## C9H6Br2Cl2N4O2 [P-1]
r2SCAN+rVV10 results
avg. Bader charge (C): 0.61 e
avg. Bader charge (H): 0.43 e
avg. Bader charge (O): -1.20 e
avg. Bader charge (N): -1.32 e
avg. Bader charge (Br): 0.05 e
avg. Bader charge (Cl): -0.26 e

## Ac1 Fe2 O8 Pa1 [I-4m2]
r2SCAN+U results
electron density-of-states effective mass: 9.0 m_0
CB effective density of states at 300 K: 6.8e+20 cm^-3
gap to the next-higher conduction band in the same spin channel: 0.08 eV
hole mass: 1.5 m_0
mdh*: 2.2 m_0
Nv at 300 K: 8e+19 cm^-3

## C2 Nb3 [Fddd]
r2SCAN results
intensity reflection coefficient at 450 nm: 50 %
intensity reflection coefficient at 550 nm: 52 %
intensity reflection coefficient at 633 nm: 52 %
intensity reflection coefficient at 650 nm: 52 %

## Cs(NH3)NH2 [Pnma]
r2SCAN results
calculated VBM–CBM gap: 3.14 eV

## Ca1 Eu1 H2 I2 O2 [Cm]
r2SCAN results
Eu-projected spin moment magnitude from a calculation with spin-orbit coupling: 6.70 Bohr magnetons
net spin moment μS from a spin-orbit calculation: 6.98 μB per formula unit

## antiperovskite Nd3SnN
r2SCAN+rVV10 results
400–700 nm absorption cross section per volume of a sphere in water in the small-particle limit: 17 μm²/μm³
700–1350 nm absorption cross section per volume of a sphere in water in the small-particle limit: 6.4 μm²/μm³

## H6 K2 Pt1 S6 [P-3]
r2SCAN+rVV10 results
average electron effective mass: 1.20 m_0

## In2 O6 Sr3 [I4/mmm]
r2SCAN shifted to the HSE06 gap results
calculated E_onset − Eg: 0.94 eV
threshold energy for direct absorption of 10 per micrometer: 3.55 eV
direct absorption coefficient at 589 nm: 0.00 per μm
photovoltaic efficiency limit of a 0.5 μm film from direct optical transitions: 1.9 %

## ordered Zn7Ga0.5Al0.5 [P4/mmm]
r2SCAN results
Zn–Zn nearest-neighbor distance: 2.72 Å
closest Zn–Al contact distance: 2.75 Å
closest Zn–Ga contact distance: 2.75 Å

## Mn1 O7 P2 [P2_1]
r2SCAN+U results
hole effective mass along the a axis: 6.5 m_0
mh* along b: 26 m_0

## Mg1 Ni4 Sn2 Y1 [R-3m]
r2SCAN results
Sn 5p electron count per atom (filled states): 3.3
occupied Sn 5p band center relative to the Fermi level: -3.69 eV

## Ag1 Ga2 Pd8 [C2/m]
r2SCAN results
L*: 82
a*: 1
CIELAB b* (+ yellow, − blue): 5
C*: 5

## Na2 Pa1 Sc2 Se6 [C2/m]
r2SCAN+rVV10 results
modulus of the scandium nuclear quadrupole coupling e²Qq/h: 1.70 MHz
highest Sc NQR frequency: 0.360 MHz

## MgSO4 [Cmcm]
r2SCAN results
bulk modulus B0: 77 GPa
expt.: bulk modulus = 64.11 GPa (neutron powder diffraction to 6.4 GPa at room temperature)

## Cr1 O6 Ta1 Y1 [P-31c]
HSE06 results
calculated VBM–CBM gap: 2.23 eV

## K6 O6 Pa1 [R-3]
r2SCAN results
net spin moment μS from a spin-orbit calculation: 0.58 μB per formula unit

## Bi1 Sb1 Te3 [P2_1/m]
GW (G0W0 from r2SCAN) results
calculated VBM–CBM gap: 0.86 eV

## Ag2 Bi1 Ca2 Sb1 [Pm]
HSE06 results
calculated VBM–CBM gap: 0.16 eV

## ordered Hf0.5Zr0.5Ru [P4/mmm]
r2SCAN results
400–700 nm absorption cross section per volume of a sphere in water in the small-particle limit: 10 μm²/μm³
700–1350 nm absorption cross section per volume of a sphere in water in the small-particle limit: 4.7 μm²/μm³

## Mg2 Ni1 Rh1 [P4/mmm]
r2SCAN results
cell volume per atom: 14.2 Å^3/atom

## Bi2FeTiO6 [P21/c]
r2SCAN+U results
electron density-of-states effective mass: 1.0 m_0
CB effective density of states at 300 K: 2.5e+19 cm^-3
gap to the next-higher conduction band in the same spin channel: 0.12 eV
mdh*: 25 m_0
Nv at 300 K: 3.1e+21 cm^-3
valence-band separation Ev1 − Ev2 within the VBM spin channel: 0.00 eV

## Cl6 Cs1 In3 K2 [C2/m]
r2SCAN+rVV10 results
average electron effective mass: 0.62 m_0

## Ba2HoInSe5 [Cmc21]
r2SCAN+rVV10 results
Pugh's ductility index (B/G): 1.75
longitudinal speed of sound: 3.49 km s⁻¹
speed of sound (transverse waves): 1.99 km s⁻¹
average sound speed v_avg: 2.21 km s⁻¹
Debye temperature TD: 213 K
lower limit of lattice thermal conductivity: 0.43 W/(m K)

## Au2 Mg3 Y2 [C2/m]
r2SCAN results
400–700 nm absorption cross section per volume of a sphere in water in the small-particle limit: 25 μm²/μm³
700–1350 nm absorption cross section per volume of a sphere in water in the small-particle limit: 5.3 μm²/μm³

## ordered ScMg1.5Zn1.5 [R3m]
r2SCAN results
λ at the reflectance dip: 500 nm
R_min at the reflectivity dip: 49 %

## C26H24CoF2N8O10 [P-1]
r2SCAN+rVV10 results
N 2p electron count per atom (filled states): 3.3
occupied N 2p band centre relative to the VBM: -6.64 eV
H 1s electron count per atom (filled states): 0.6
occupied H 1s band centre relative to the VBM: -7.52 eV
F 2p electron count per atom (filled states): 5.1
occupied F 2p band centre relative to the VBM: -7.81 eV

## Al3 Ca3 Ni1 Sn2 [P-62m]
r2SCAN results
Ca 3d partial density of states at the Fermi level per eV per Ca atom: 0.24
Ni 3d partial density of states at the Fermi level per eV per Ni atom: 0.20
Al 3p partial density of states at the Fermi level per eV per Al atom: 0.28
Sn 5s partial density of states at the Fermi level per eV per Sn atom: 0.011
Sn 5p partial density of states at the Fermi level per eV per Sn atom: 0.39

## Cu3 Mo2 O10 [P2_1/c]
r2SCAN results
electron density-of-states effective mass: 1.9 m_0
CB effective density of states at 300 K: 6.5e+19 cm^-3
gap to the next-higher conduction band in the same spin channel: 0.00 eV
energy separation to the opposite-spin conduction band minimum: 0.15 eV
hole mass: 3.0 m_0
mdh*: 2.0 m_0

## Ge7 Rh5 [I4mm]
r2SCAN results
imaginary part of the interband dielectric function at 3 eV: 18
imaginary part of the interband dielectric function at 5 eV: 12

## MoRh [P4/mmm]
r2SCAN results
Mo–Mo nearest-neighbor distance: 2.73 Å
Rh–Rh nearest-neighbor distance: 2.73 Å

## Mg1 P1 Rh1 [P-62m]
r2SCAN results
400–700 nm absorption cross section per volume of a sphere in water in the small-particle limit: 20 μm²/μm³
700–1350 nm absorption cross section per volume of a sphere in water in the small-particle limit: 3.8 μm²/μm³

## Cs2 F12 Np1 V3 [C2/m]
r2SCAN+U results
Np-projected spin moment magnitude from a calculation with spin-orbit coupling: 3.33 Bohr magnetons
V-projected spin moment magnitude from a calculation with spin-orbit coupling: 2.02 Bohr magnetons
net spin moment μS from a spin-orbit calculation: 11.88 μB per formula unit